GGA-PBEsol predicts that Zr2NbWC4 (C2/m) (under uniaxial strain of +1.2% in the [100] direction) has a mean atomic volume of 11.6 A^3/atom.
CHGNet 0.3.0 (machine-learned potential) gives YSc2N3 (P-3m1) (-1% (10-10) biaxial strain) a mean atomic volume of 12.5 A^3/atom.
SevenNet-l3i5 (machine-learned potential) predicts that Ni5Co3Al8 (Pmmm) has a mean atomic volume of 12.0 A^3/atom.
r²SCAN predicts that forsterite (Mg2SiO4) (Pnma) (under uniaxial strain of +1.5% in the [100] direction) has a mean atomic volume of 10.4 A^3/atom. Measurements on unstrained Mg2SiO4 (Pnma) find a volume of 10.37 Å³/atom (295 K, diffraction).